Computed values

When Hf2BiNaO6 in Imm2, orthorhombic is calculated with r2SCAN+D3(BJ)-ATM (remark: without LO-TO splitting), the highest phonon wavenumber at q = 0 (without LO–TO splitting) is 804 1/cm.
When GaSc2BP4 in Pm is calculated with LAK, the calculated band gap is 0.00 eV.
When KLiZnTe2 in I-4m2 is calculated with PBEsol, the average electron effective mass is 0.16 m₀.
We ran HSE06+D3(BJ) on ZrSe3 in P21/m, monoclinic and found that its volume is 22.5 Å3/atom. In experiments on it, the volume is 23.89 Å³/atom (diffraction).
When SnGe8C3 in Pmm2, orthorhombic is calculated with HSE06, the calculated band gap is 0.00 eV.
When AlGaIn3P5 in Cm, monoclinic is calculated with LDA, the volume is 22.7 Å3/atom.
When VHfN2 in Pmmn, orthorhombic is calculated with PET-OMat-S (machine-learned potential) (remark: not the ground state; without LO-TO splitting), the highest phonon wavenumber at q = 0 (without LO–TO splitting) is 598 1/cm.
We ran PET-OMAD-S (machine-learned potential) on B3 TiN and found that its volume is 11.8 Å3/atom. In experiments on TiN (Fm-3m), the volume is 9.49 Å³/atom (diffraction).
We ran HSE06+D3(BJ) on AlCl3 in R-3 (at 3 GPa) and found that its volume is 19.6 Å3/atom. Experimentally, AlCl3 (C2/m) at ambient pressure has a volume of 22.09 Å³/atom (diffraction).
When Ni2CuIn in I4/mmm is calculated with HSE06, the electronic density of states near the Fermi level (within about 0.2 eV) is 0.240 states/eV per atom and the average vF is 9.933 10⁵ m/s.
We ran HSE06 on HfGeSi2O8 in Immm and found that its formation energy is -2.62 eV/atom.
We ran PBEsol on W5Mo3 in I-4m2, tetragonal (on the lattice of Nb3W5) and found that its phonon contribution to the basal-plane electrical resistivity at 300 K is 6.906 micro-ohm cm, its phonon resistivity ρph parallel to c at T = 300 K is 6.878 micro-ohm cm, its λe-ph is 0.342 and its conduction-electron mean free path at 300 K is 13.04 nm.
We ran rVV10 on OsHCl6 in C2/m, monoclinic (at 2 GPa) and found that its net magnetic moment μ is 0.00 μB/atom.
We ran r2SCAN on CuPt in Cmcm, orthorhombic and found that its electronic density of states near the Fermi level (within about 0.2 eV) is 0.720 states/eV per atom, its average vF is 3.823 10⁵ m/s, its polarization-averaged intraband plasma energy is 5.743 eV and its (ρλ)_avg over directions is 8.512 10⁻¹⁶ Ω m².
When polar orthorhombic HfO2 in Pca21, orthorhombic (+1% uniaxial strain along [100]) is calculated with CAM-B3LYP, the calculated minimum direct energy gap is 9.490 eV. When unstrained HfO2 (phase not stated) is measured, the smallest direct gap is 5.9 eV.
When NaO in P42/mnm, tetragonal is calculated with HSE06, the volume is 15.2 Å3/atom. Experimentally, NaO (P-62m) has a volume of 12.40 Å³/atom (diffraction).
When B3As2Sb in I-4m2, tetragonal is calculated with WC, the calculated minimum direct energy gap is 0.820 eV.
When antiperovskite SnCa3O in Pm-3m, cubic (+2.25% biaxial strain in the (110) plane, other dimensions held) is calculated with PBEsol, the lowest optical phonon frequency at Γ (imaginary shown as negative) is 97.50 1/cm.
We ran HSE06 on chalcopyrite AgGaS2 in I-42d (-3% biaxial strain in the (110) plane) and found that its calculated band gap is 2.34 eV. Experimentally, unstrained AgGaS2 (I-42d) has a band gap of 2.73 eV (direct).
When TiPtCu in P-6m2 is calculated with PBEsol, the (ρλ)_avg over directions is 6.405 10⁻¹⁶ Ω m², the in-plane ρ0 × λ (⊥ c) is 8.008 10⁻¹⁶ Ω m², the product of resistivity and electron mean free path along the c direction is 4.573 10⁻¹⁶ Ω m², the νH is 0.407, the longitudinal acoustic velocity (polycrystalline average) is 4.563 km s⁻¹ and the transverse elastic wave velocity in the polycrystal is 1.804 km s⁻¹.
When CuPtW in I4mm, tetragonal is calculated with HSE06, the formation energy is -0.02 eV/atom.
We ran PBEsol on Ca6Se3O2 in C2/m, monoclinic and found that its formation energy is -2.03 eV/atom.
When As2OSeS in P1, triclinic is calculated with PET-MAD-S 1.6+D3(BJ) (machine-learned potential), the volume is 21.7 Å3/atom.
We ran r2SCAN on NbCsO3 in R3m, rhombohedral and found that its average electron effective mass is 1.61 m₀.
When InPbAgS3 in Cm, monoclinic is calculated with r2SCAN (remark: doubtful), the harmonic average of the effective mass of holes over crystal directions is 1.315 m₀.
When Sc2ZnGeN4 in I-4, tetragonal is calculated with HSE06, the lowest optical phonon frequency at Γ (imaginary shown as negative) is 181.4 1/cm.
When NiPt2Mg in Cmmm, orthorhombic (+6.75% shear strain between [010] and [100]) is calculated with r2SCAN+rVV10, the calculated band gap is 0.00 eV.
We ran r2SCAN on AlCd2CuSe4 in I-42m, tetragonal and found that its lowest optical phonon frequency at Γ (imaginary shown as negative) is 51.18 1/cm, its lattice thermal conductivity (κxx + κyy + κzz)/3 at 300 K is 3.533 W/m-K, its lattice contribution to the thermal conductivity normal to the c axis at 300 K is 3.566 W/m-K, its c-axis component of the lattice thermal conductivity tensor at 300 K is 3.466 W/m-K and its lattice thermal conductivity (κxx + κyy + κzz)/3 at 300 K with one isotope per element is 3.565 W/m-K.
We ran r2SCAN+D4+SOC on GaNaFr2F6 in Fm-3m, cubic (remark: doubtful) and found that its harmonic average of the effective mass of holes over crystal directions is 1.601 m₀.
When AlAuScLi in F-43m, cubic is calculated with GW (G0W0@r2SCAN), the calculated minimum direct energy gap is 1.496 eV.
We ran MACE-MPA-0 (machine-learned potential) on NbHfSi2C4 in P3m1, trigonal (-2.25% biaxial strain in the (0001) plane, other dimensions held) and found that its lowest optical phonon frequency at Γ (imaginary shown as negative) is 23.30 1/cm.
When Si3GeS8 in P1, triclinic is calculated with HSE06+D3(BJ), the formation energy is -0.77 eV/atom.